DFT-PBEsol predicts that PbSi3 (R3m) has an a-axis lattice constant of 4.074 Å and a c of 20.23 Å.
DFT (r2SCAN) predicts that a (11-20)-oriented ordered Ta₀.₅Nb₀.₅N surface (No. 187) (film 4.4 angstroms in thickness) (remark: doubtful: it includes the strain energy of another functional's geometry) has a γ_surf of 3.34 J/m².
hybrid DFT (HSE06) predicts that a (11-20)-oriented ordered PbSe₀.₅Te₀.₅ surface (No. 166) (film 4.4 angstroms in thickness) has an ionization energy of 5.07 eV.
PET-MAD-S 1.6 (machine-learned potential) gives a neutral selenium-on-tungsten antisite defect in NbWS₃Se (No. 156) (supercell size: 24 atoms, reference: pure elements) (remark: doubtful: it includes the strain energy of another functional's geometry) a defect formation enthalpy ΔHf of 5.47 eV.
DFT-PBEsol gives AgTe₃ (No. 229) (remark: doubtful) a near-Fermi-level density of states (DOS, window half-width ≈ 0.4 eV) of 0.427 states/eV per atom.
Experiment gives Ga2AlN3 (alloy, P63mc) a band gap of 4.09 eV (film, photoluminescence peak). HSE06@PBE predicts that a neutral aluminum-on-gallium antisite defect in Ga₂AlN₃ (No. 44) (supercell of 30 atoms) has a calculated widest gap in the density of states around EF of 3.906 eV and a calculated energy of the lowest unoccupied state relative to the highest occupied state of 3.906 eV.
DFT (LDA) predicts that NbW₂CN₂ (No. 187) has a near-Fermi-level density of states (DOS, window half-width ≈ 0.4 eV) of 0.266 states/eV per atom.
MACE-MPA-0 (machine-learned potential) gives Pb₄SnS₅ (No. 12) a formation energy of -0.51 eV per atom.
HSE06@PBE gives a (001)-oriented BiPO₄ surface (No. 63) (film 14.4 angstroms in thickness) a calculated lowest direct bandgap of 5.312 eV.
DFT (LDA) gives Mg₂GeSiN₄ (No. 7) a calculated VBM–CBM gap of 3.48 eV.
DFT-PBEsol predicts that PtAuIn4 (R-3m) has an a-axis lattice constant of 4.547 Å and a c of 22.33 Å.
DFT-PBE predicts that a (110)-oriented NiCuAl₂ surface (No. 123) (film 6.2 angstroms in thickness) (remark: doubtful) has a near-Fermi-level density of states (DOS, window half-width ≈ 0.2 eV) of 0.408 states/eV per atom.
DFT-PBE gives a (100)-oriented RuCuAl₄ surface (No. 97) (film 9.0 angstroms in thickness) a nearest-neighbor distance averaged over all atoms of 2.522 Å, a slab thickness d between the centres of the outermost atoms of 7.408 Å and a shortest interatomic distance of 2.494 Å.
DFT-PBE gives a (001)-oriented orthorhombic NaTaO₃ surface (No. 62) (film 8.3 angstroms in thickness) an ionization energy of 6.10 eV.
PET-OMAD-S (machine-learned potential) gives the (010) surface of Ta2NbCN2 (Amm2) (18.2 Å film) a γ_surf of 3.24 J/m².
WC predicts that the (11-20) surface of Mn2SbBi (P-6m2) (4.2 Å film) has a workfunction of 4.37 eV.
r2SCAN+rVV10 predicts that an arsenic substitutional on selenium in WMo₃Se₂Te₆ (No. 44) (1 of 4 replaced) has a calculated widest gap in the density of states around EF of 0.544 eV and a calculated energy of the lowest unoccupied state relative to the highest occupied state of 0.000 eV.
PBE+D3(BJ) predicts that Ca₁₆SCl₃₁ (No. 160) has an a-axis lattice constant of 16.75 Å and a c of 15.41 Å.
DFT-PBEsol predicts that the (101) surface of Li2PdH4 (I4/mmm) (7.4 Å film) has a calculated VBM–CBM gap of 1.97 eV.
DFT (r2SCAN) predicts that Cs3KTl4O4 (P1) has a calculated VBM–CBM gap of 1.73 eV.
DFT (r2SCAN) gives a (001)-oriented PdAs₂ surface (No. 205) (film 6.1 angstroms in thickness) an ionization energy of 5.06 eV.
DFT (LDA) gives a (100)-oriented Si₃Ge₂Sn surface (No. 44) (H-capped slab of thickness 4.0 Å) a CBM depth below vacuum of 3.32 eV.
DFT-PBEsol predicts that a fluorine substitutional on oxygen (site 1 of 2) in byströmite (MgSb₂O₆) (1 of 24 replaced) has a substitution energy E_sub of -0.03 eV.
DFT-PBE predicts that the (11-20) surface of TaMoN2 (P63/mmc) (5.8 Å film) has a near-Fermi-level density of states (DOS, window half-width ≈ 0.2 eV) of 0.413 states/eV per atom.